Computed values

r2SCAN meta-GGA gives TaNb4C5 in Immm a bulk modulus of 318 GPa. r2SCAN meta-GGA predicts that B$_{2}$C$_{2}$Y in P4/mbm has a bulk modulus of 185 GPa. When it is measured, the bulk modulus is 116 GPa (polycrystal). r2SCAN meta-GGA gives Mg3Mn5O4(BO3)4 in P1 a bulk modulus of 134 GPa. r2SCAN meta-GGA gives Al$_{2}$ClGaNa$_{4}$O$_{12}$Si$_{3}$ in Cc a bulk modulus of 59 GPa. r2SCAN meta-GGA gives Nb$_{3}$O$_{9}$Y in P2$_{1}$/m a bulk modulus of 145 GPa. r2SCAN+rVV10 gives AgGeSiP3 in Cc a bulk modulus of 89 GPa. r2SCAN meta-GGA gives BaK$_{2}$SnTe$_{4}$ in I$\bar{4}$2m a bulk modulus of 18 GPa. r2SCAN+rVV10 predicts that Pb3GeO5 in P21 has a bulk modulus of 39 GPa.